First-principles data

At the PBEsol level, ordered In0.5Ga0.5P0.5Sb0.5 in R3m shows a volume of 27.0 Å³ per atom.
According to LDA, Ga5AlN6 in P31m (under biaxial strain of +4.5% in the (0001) plane) has a volume of 12.0 Å³ per atom.
According to MACE-MPA-0 (machine-learned potential), ordered AlP0.25As0.5Sb0.25 in Pmm2 (uniaxial strain ε = +1% along [001]) has a volume of 24.0 Å³ per atom.
In experiments on unstrained AgLa (Pm-3m), the volume is 26.58 Å³/atom (diffraction). According to PET-MAD-S 1.6 (machine-learned potential), CsCl-type AgLa (under biaxial strain of +2% in the (001) plane) has a volume of 27.4 Å³ per atom.
At the optB88-vdW level, NbSiC2 in P-4m2 shows a volume of 12.6 Å³ per atom.
At the PET-MAD-S 1.6 (machine-learned potential) level, KBiTi2O6 in Fm-3m shows a volume of 11.7 Å³ per atom.
At the PBE level, TiMoGe2Si2 in C2 shows a volume of 14.8 Å³ per atom.
At the SevenNet-l3i5 (machine-learned potential) level, BaPbHf2O6 in Pmm2 shows a volume of 14.7 Å³ per atom.